Crystal	Space group	System	Method	Result	experimental value
AsBiO₄	Cmcm, #63	-	PBE	density 5.913 g/cm³; mean distance to the nearest neighbour 1.823 Å; lattice constant a 5.813 Å; lattice constant b 8.649 Å; lattice constant c 7.773 Å; mean distance from the Bi site to its 6 nearest neighbours 2.404 Å	AsBiO4 (monoclinic, P21/c): density = 7.14 g/cm³ (298 K)
HfSc₃N₄	Pm3̄m, #221	under uniaxial strain of +3% in the [001] direction	PBE	density 6.556 g/cm³; mean distance to the nearest neighbour 2.243 Å; shortest distance from Hf to its first shell of neighbours 2.243 Å; longest distance from Hf to its first shell of neighbours 2.324 Å; mean transverse strain -0.567 %	-
V₄W₄SnSi₃	P4̄3m, #215	-	PBE	density 8.777 g/cm³; mean distance to the nearest neighbour 2.559 Å; lattice constant a 6.001 Å; mean distance from the W site to its 8 nearest neighbours 2.600 Å	-
vysotskite (PdS)	P4₂/m, #84	-	PBEsol	density 6.822 g/cm³; mean distance to the nearest neighbour 2.315 Å; lattice constant a 6.403 Å; lattice constant c 6.577 Å; mean distance from the S site to its 4 nearest neighbours 2.325 Å	density = 6.6 g/cm³ (tetragonal, 298.15 K), a = 6.429, c = 6.608 Å (PdS type, tP16)
Co4MgGe	P-6m2	-	PBE	density 7.584 g/cm³; mean distance to the nearest neighbour 2.404 Å; lattice constant a 4.140 Å; lattice constant c 4.908 Å; mean distance from the Mg site to its 11 nearest neighbours 2.566 Å	-
CsCl-type HfRu	-	biaxially strained by -1% in the (110) plane	PBEsol	density 14.20 g/cm³; mean distance to the nearest neighbour 2.752 Å; shortest distance from Ru to its first shell of neighbours 2.752 Å; longest distance from Ru to its first shell of neighbours 2.786 Å; strain normal to the (110) plane 0.862 %	-
simple cubic Se	Pm-3m	at 4.5 GPa	PBEsol	density 6.369 g/cm³; mean distance to the nearest neighbour 2.741 Å; shortest distance from Se to another atom 2.741 Å	Se (hexagonal-rhombohedral, gray, P3121) at ambient pressure: density = 4.8 g/cm³
Pd	Fm3̄m, #225	-	PBEsol	density 12.17 g/cm³; mean distance to the nearest neighbour 2.738 Å; lattice constant a 3.873 Å; shortest distance from Pd to another atom 2.738 Å	density = 12.02 g/cm³ (cubic, 293 K), a = 3.89 Å (fcc, 298 K)
Ga₂PAs	P3m1, #156	-	r2SCAN	density 4.744 g/cm³; mean distance to the nearest neighbour 2.388 Å; lattice constant a 3.930 Å; lattice constant c 19.26 Å; mean distance from the Ga site to its 4 nearest neighbours 2.407 Å	-
Ta₂VRu₃Si₃	Amm2, #38	-	PBEsol	density 10.51 g/cm³; mean distance to the nearest neighbour 2.471 Å; lattice constant a 3.697 Å; lattice constant b 10.79 Å; lattice constant c 6.342 Å; mean distance from the Ta site to its 11 nearest neighbours 2.788 Å	-
Ge3SSeTe	P3m1	-	r2SCAN	density 5.244 g/cm³; mean distance to the nearest neighbour 2.654 Å; lattice constant a 3.964 Å; lattice constant c 10.62 Å; mean distance from the Ge site to its 6 nearest neighbours 2.916 Å	-
LaNaOS	P4/nmm, #129	-	PBE	density 4.323 g/cm³; mean distance to the nearest neighbour 2.568 Å; lattice constant a 4.125 Å; lattice constant c 9.479 Å; mean distance from the Na site to its 8 nearest neighbours 2.832 Å	-
AuInSSe	R3m, #160	-	PBEsol	density 8.638 g/cm³; mean distance to the nearest neighbour 2.699 Å; lattice constant a 3.881 Å; lattice constant c 18.69 Å; mean distance from the Au site to its 6 nearest neighbours 2.704 Å	-
TaTiN2	P-6	-	PBEsol	density 9.834 g/cm³; mean distance to the nearest neighbour 2.035 Å; lattice constant a 5.116 Å; lattice constant c 5.739 Å; mean distance from the Ti site to its first shell of neighbours 2.055 Å	-
cubic BaZrO3	Pm-3m	-	r2SCAN	density 6.176 g/cm³; mean distance to the nearest neighbour 2.277 Å; lattice constant a 4.205 Å; mean distance from the Ba site to its 12 nearest neighbours 2.973 Å	density = 6.26 g/cm³ (cubic, theoretical density), a = 4.193 Å (cubic perovskite)
Y2Al3B3N8	Pm	-	r2SCAN	density 4.082 g/cm³; mean distance to the nearest neighbour 1.743 Å; lattice constant a 5.573 Å; lattice constant b 3.070 Å; lattice constant c 9.588 Å; β of the conventional cell 90.51 °	-
MgTiO₃	C2/c, #15	-	PBE	density 3.129 g/cm³; mean distance to the nearest neighbour 1.852 Å; lattice constant a 10.93 Å; lattice constant b 8.971 Å; lattice constant c 5.726 Å; β of the conventional cell 114.7 °	MgTiO3 (hexagonal, R-3): density = 3.91 g/cm³
In₂GaSb₂As	Imm2, #44	-	PBEsol	density 5.644 g/cm³; mean distance to the nearest neighbour 2.610 Å; lattice constant a 4.403 Å; lattice constant b 13.27 Å; lattice constant c 6.223 Å; mean distance from the Sb site to its 4 nearest neighbours 2.761 Å	-
zinc-blende SiGe	-	biaxially strained by -0.75% in the (001) plane	PBEsol	density 3.974 g/cm³; mean distance to the nearest neighbour 2.391 Å; shortest distance from Si to its first shell of neighbours 2.391 Å; longest distance from Si to its first shell of neighbours 2.391 Å; strain normal to the (001) plane 0.559 %	-
Y₄S₃Te₃	R3m, #160	-	PBE+D3(BJ)	density 4.987 g/cm³; mean distance to the nearest neighbour 2.854 Å; lattice constant a 4.085 Å; lattice constant c 57.68 Å; mean distance from the Y site to its 6 nearest neighbours 2.882 Å	-
CsNC	Amm2, #38	-	r2SCAN	density 3.437 g/cm³; mean distance to the nearest neighbour 1.869 Å; lattice constant a 4.042 Å; lattice constant b 5.803 Å; lattice constant c 6.548 Å; mean distance from the C site to its first shell of neighbours 1.170 Å	CsNC (cubic, Pm-3m): density = 3.34 g/cm³ (298 K)
HfSSe	P3̄m1, #164	P3̄m1 ordering, 12% unlike pairs	PBE+D3(BJ)	density 7.015 g/cm³; mean distance to the nearest neighbour 2.601 Å; lattice constant a 3.657 Å; lattice constant c 23.67 Å	-
SrCO3	Pnma	-	PBE	density 3.285 g/cm³; mean distance to the nearest neighbour 1.543 Å; lattice constant a 7.133 Å; lattice constant b 9.007 Å; lattice constant c 4.645 Å; mean distance from the Sr site to its 6 nearest neighbours 2.549 Å	density = 3.78 g/cm³ (strontianite, from specific gravity), a = 5.997, b = 5.09, c = 8.358 Å (diffraction, on the paper's own axes)
ZrAs	F4̄3m, #216	-	PBEsol	density 5.128 g/cm³; mean distance to the nearest neighbour 2.595 Å; lattice constant a 5.993 Å; shortest distance from Zr to another atom 2.595 Å	-